DFT results

With DFT (r2SCAN), we obtain for zinc metasilicate (ZnSiO₃) [R3c, no. 161] a volume per atom of 8.4 Å³ per atom. As measured, ZnSiO3 (C2/c) has a volume of 11.05 Å³/atom (diffraction).

Calculations on TaNi₂ [Fd-3m, no. 227] with HSEsol (remark: without LO-TO splitting) yield a highest optical phonon frequency at Γ of 411 cm-1.